Crystal & Space group & Case & experiment & Theory & Result \\
\hline
AgF₆LiV & P312 & - & - & vdW-DF-cx & highest spin moment of any atom 1.007 Bohr magnetons \\
CrI₆LiRb₂ & P-3m1 & - & - & DFT-PBEsol & highest spin moment of any atom 2.970 Bohr magnetons; magnetocrystalline anisotropy energy (MAE, easy axis positive) 0.007 meV/atom; magnetocrystalline anisotropy constant K (K > 0 for an easy axis) 0.031 MJ/m³; orbital moment m_orb of the most strongly magnetic element 0.081 Bohr magnetons \\
CrMo₂O₈ & P-3m1 & - & - & N12-SX & highest spin moment of any atom 1.965 Bohr magnetons \\
W2MoVTe8 & P3m1 & - & - & rev-vdW-DF2 & highest spin moment of any atom 0.855 Bohr magnetons \\
CsMoSO6 & P312 & - & - & SCAN & highest spin moment of any atom 0.809 Bohr magnetons \\
Gd₂HfN₂S₂ & I4/mmm & - & - & hybrid DFT (HSE06) & highest spin moment of any atom 6.865 Bohr magnetons \\
Mn₈NiO₁₆Zn₃ & P-4m2 & - & - & PBE+U & highest spin moment of any atom 3.860 Bohr magnetons \\
Al₂FeMg₂S₆ & C2/m & - & - & hybrid DFT (HSE06) & highest spin moment of any atom 3.553 Bohr magnetons \\
I₃Mn & P6₃/mcm & spins parallel & - & r2SCAN+rVV10 & highest spin moment of any atom 4.060 Bohr magnetons \\
ZrMnO4 & P21/c & on the lattice of TiMnO4 & - & optB88-vdW & highest spin moment of any atom 2.467 Bohr magnetons \\
BaCoO₂ & Cmme & +1.5% biaxial strain in the (010) plane & - & DFT (r2SCAN) & highest spin moment of any atom 2.502 Bohr magnetons \\
Ni2GeO4 & Fd-3m & -3% uniaxial strain along [110] & unstrained Ni2GeO4 (spinel, Fd-3m): ordered moment 2.2 μB (for Ni, neutron diffraction) & PBEsol+U & highest spin moment of any atom 1.727 Bohr magnetons \\
O₄RbSiV & Pna2₁ & - & - & DFT (r2SCAN) & highest spin moment of any atom 1.820 Bohr magnetons \\
Br₂FeI₂Li & C2 & +1.5% biaxial strain in the (001) plane, other dimensions held & - & rSCAN & highest spin moment of any atom 3.718 Bohr magnetons \\
CsNiRhCl6 & P-31m & - & - & hybrid DFT (HSE06) & highest spin moment of any atom 1.526 Bohr magnetons \\
Cr₂HgO₄ & I4₁/amd & -3% biaxial strain in the (100) plane, other dimensions held & Cr2HgO4 (Fd-3m): ordered moment 1.74 μB (for Cr, assuming a single magnetic phase, at a low temperature, by neutron diffraction, on a polycrystal) & DFT (LDA) & highest spin moment of any atom 2.911 Bohr magnetons \\